| Formula | Symmetry | Case | Functional | Remark | Result | experiment |
|---|---|---|---|---|---|---|
| Pd₄AgAu₂ | C2/m, no. 12 | - | SCAN+rVV10 | doubtful: it includes the strain energy of another functional's geometry | formation energy from the elements -0.1 eV per atom | - |
| Li₃PSe₄ (lithium tetraselenophosphate) | Pmn2₁, no. 31 | (010) plane strained biaxially by -2.4% | DFT-HSE06 | - | calculated minimum direct energy gap 2.937 eV; strain energy 3.523 meV per atom; mean in-plane stress (negative in compression) -1.016 GPa | - |
| Ca2Au4Zn3Ga | P-4m2 | -3% uniaxial strain along [110] | DFT-r2SCAN | - | mean transverse strain ε_trans 1.089 % | - |
| HfZr₂GeO₈ | I4/mmm, no. 139 | - | DFT-HSE06 | - | calculated bandgap energy 1.1 eV | - |
| Sn4Si7C | P3m1 | - | PET-MAD-S 1.6 (machine-learned potential) | - | C44 32.60 GPa; isotropic Poisson ratio (VRH) 0.350; Vickers hardness predicted by an empirical model 3.477 GPa; speed of sound (longitudinal, polycrystalline) 4.940 km/s; transverse acoustic velocity vT in polycrystalline form 2.376 km/s; elastic-constant Debye temperature TD 278.9 K | - |
| ordered Cd₀.₅Zn₀.₅Se | P3m1, no. 156 | (0001) plane strained biaxially by -3.6% | DFT-HSE06 | - | calculated bandgap energy 1.3 eV | unstrained Cd0.5Zn0.5Se (alloy, F-43m): band gap = 2.1 eV (experimental value quoted from Adachi's 2009 compilation) |
| Pd₂BiTe | P6̄m2, no. 187 | - | DFT-PBEsol | - | lowest zone-center optical phonon frequency (negative if imaginary) 87.64 cm⁻¹ | - |
| Li₂TiF₆ (lithium hexafluorotitanate) | P4₂/mnm, no. 136 | +2.4% biaxial strain in (100), no Poisson relaxation | DFT-PBEsol | - | orientationally averaged effective hole mass (harmonic average) 3.941 m0; strain energy 2.773 meV per atom; mean in-plane stress (negative in compression) 2.575 GPa | - |